| Compound | Space group | System | Functional | Remark | Result | observed |
|---|---|---|---|---|---|---|
| RbLaS2 | R-3m | -0.8% uniaxial strain along [0001] | MACE-MPA-0+D3(BJ) (machine-learned potential) | - | volume 29.9 Å³ per atom | unstrained RbLaS2 (R-3m): volume 30.54 Å³/atom (293 K, diffraction) |
| TiSi2O6 | C2 | -0.8% biaxial strain in the (001) plane | DFT (PBEsol) | - | d_max from Ti to its first coordination shell 1.809 Å | - |
| AgAuCd2Bi2 | R3m | - | r2SCAN meta-GGA | - | density of states within about 0.2 eV of the Fermi energy 0.326 states/eV per atom | - |
| Au2InAl3 | Fmm2 | - | LDA (VWN) | - | density of states within about 0.2 eV of the Fermi energy 0.355 states/eV per atom | - |
| Mg2InVO6 | Cc | - | DFT (PBE) | - | volume 12.3 Å³ per atom | - |
| Ti2Te3S | - | two-dimensional structure, +1.5% biaxial strain in its plane | DFT (PBE) | - | calculated E_gap 0.00 eV | - |
| Ga2AlP3 | Cm | - | SevenNet-0 (machine-learned potential) | - | E_f -0.50 eV/atom | - |
| Li3WCl6 | Fm-3m | - | DFT (PBEsol) | - | E_f -1.06 eV/atom | - |
| RuCoNi2Si8 | R3m | +2.25% shear strain between [1-100] and [0001] | SevenNet-0 (machine-learned potential) | - | E_strain 0.369 meV/atom; shear stress 0.407 GPa | - |
| CdHgSSe | R3m | +0.8% uniaxial strain along [0001] | Stillinger-Weber (force field) | without LO-TO splitting | maximum zone-center phonon frequency (no LO-TO splitting) 343 1/cm | - |
| HgCdZnTe3 | P3m1 | - | SevenNet-0+D3(BJ) (machine-learned potential) | - | volume 32.5 Å³ per atom | - |
| Fe2Si | P63/mmc | - | DFT-LDA | - | net magnetic moment μ 0.72 μ_B/atom | - |
| Fe4SnGe7 | Amm2 | +1% biaxial strain in the (100) plane | DFT (PBEsol) | - | a-axis lattice constant 4.906 Å; b lattice parameter 8.482 Å; lattice constant c 8.401 Å; calculated density 8.081 g/cm³; mean nearest-neighbour distance 2.509 Å; shortest bond length from Sn to its first coordination sphere 2.633 Å | - |
| CdZnSe2 | P3m1 | on the lattice of CdZnS2 | HSE06@PBE | - | calculated Eg^dir 1.914 eV | unstrained CdZnSe2 (alloy, F-43m): band gap 2.1 eV (experimental value quoted from Adachi's 2009 compilation) |
| Pt2Te2SeS | P3m1 | - | DFT-LDA | - | density of states within about 0.2 eV of the Fermi energy 0.308 states/eV per atom | - |
| HfSnGe2O8 | I-4m2 | - | DFT (PBE) | - | mh* (harmonic average over directions) 2.625 m_e | - |